Computed values

- MgNb2O8Sn in #38: SevenNet-l3i5 (machine-learned potential) (remark: without LO-TO splitting) highest-frequency Γ mode without LO–TO splitting 840 cm^-1
- ordered Hf0.5Zr0.25Ti0.25N in #65: PET-OMat-S (machine-learned potential) formation energy per atom -1.79 eV atom⁻¹
- CMn3Sn in #221, biaxial ε∥ = -2%, (001) plane: PET-OMat-S (machine-learned potential) volume 11.5 Å³/atom
- FeB4O7 in Cmcm: r²SCAN magnetic moment 0.00 μB/atom
- ordered PbMo0.5W0.5O4 in #82: GGA-PBE orientationally averaged effective hole mass (harmonic average) 1.504 m_e
- CsBiNb2O7 in P4/mmm: GGA-PBE formation energy per atom -2.26 eV atom⁻¹
- ordered CuGa0.5Al0.5Se2 in #82: GGA-PBEsol formation energy per atom -0.53 eV atom⁻¹
- CrMnO8V2 in #12: GGA-PBE magnetic moment 0.58 μB/atom
- cubic AlLaO3 in #221: PBE+D3(BJ) (remark: doubtful) orientationally averaged effective hole mass (harmonic average) 0.914 m_e
- antifluorite Na2O, biaxial ε∥ = +1.6%, (110) plane: GW (G₀W₀@LDA) calculated energy band gap 3.89 eV
- spinel CoNi2O4 in #227: GGA-PBEsol (remark: doubtful) volume 9.3 Å³/atom
- Ga in I-43d: r²SCAN volume 17.8 Å³/atom; vs measured: Ga (Cmcm): volume = 18.63 Å³/atom (220 K, diffraction)
- AuIn in #123, initial space group P4/mmm: PET-OMat-S (machine-learned potential) formation energy per atom -0.13 eV atom⁻¹; vs measured: AuIn (phase not stated): formation enthalpy = -10.8 kcal/mol, or -0.234 eV/atom (298.15 K)
- O2Ti in #141, with the lattice vectors of HfO2: LDA (VWN) orientationally averaged effective hole mass (harmonic average) 1.053 m_e; vs measured: unstrained O2Ti (anatase, I41/amd): hole mass = 0.8 m_e (298 K)
- ordered Ta0.5Nb0.5Ge2 in #22: r²SCAN formation energy per atom -0.22 eV atom⁻¹
- NaCl-type SeY, external pressure of 0.5 GPa: SevenNet-l3i5 (machine-learned potential) volume 24.0 Å³/atom; vs measured: SeY (Fm-3m) at ambient pressure: volume = 23.76 Å³/atom (diffraction)
- Ga2InO6Sc in #146: GGA-PBE me* 0.30 m_e
- Heusler Co2GaMn in #225: LDA bulk modulus K 243 GPa
- ordered Mg0.25Hg0.375Zn0.375S in #156: HSE06@PBE calculated energy band gap 1.28 eV
- GaS, nanosheet: rSCAN (remark: without LO-TO splitting) highest-frequency Γ mode without LO–TO splitting 375 cm^-1
- ordered In0.5Ga0.5As0.5Sb0.5 in #156: PBE+D3 formation energy per atom -0.21 eV atom⁻¹
- O4TaY in #13: LDA volume 11.7 Å³/atom; vs measured: volume = 12.21 Å³/atom (diffraction)
- Fe6Ge2Si3Sn in #156, +1.2% axial strain in the [0001] direction: GGA-PBEsol magnetic moment 0.55 μB/atom
- Ti2Mo2CN in I-4m2: GGA-PBE density of states within about 0.2 eV of the Fermi energy 0.804 states/eV per atom
- CsTeSeO6 in Imma: GGA-PBE density of states within about 0.4 eV of the Fermi energy 0.091 states/eV per atom
- BaCrO3 in #221, with the lattice vectors of BaMoO3: LDA C12 103.5 GPa, C44 117.8 GPa, Hill-averaged Poisson ratio 0.275
- CoCu7 in #47: PET-OMat-S (machine-learned potential) (remark: without LO-TO splitting) highest-frequency Γ mode without LO–TO splitting 253 cm^-1
- C2NbSi in #115: RPBE calculated energy band gap 0.00 eV
- SeTeW, nanosheet: PET-MAD-S 1.6 (machine-learned potential) mean 2D Young's modulus 80.86 N/m
- AgInLi2 in #216: vdW-DF-C09 density of states within about 0.2 eV of the Fermi energy 0.318 states/eV per atom, average electron speed at the Fermi level 10.47 10⁵ m/s
- ordered Hg0.5Zn0.5S in #156, external pressure of 3 GPa: GGA-PBEsol calculated lowest direct bandgap 0.461 eV
- Li2CuI3 in P-3m1: GGA-PBEsol crystallographic density Dx 5.206 g/cm3, average distance from each atom to its closest neighbor 2.872 Å, cell length a 4.097 Å, length of lattice vector c 10.05 Å, average distance from the I site to its 6 nearest neighbors 2.900 Å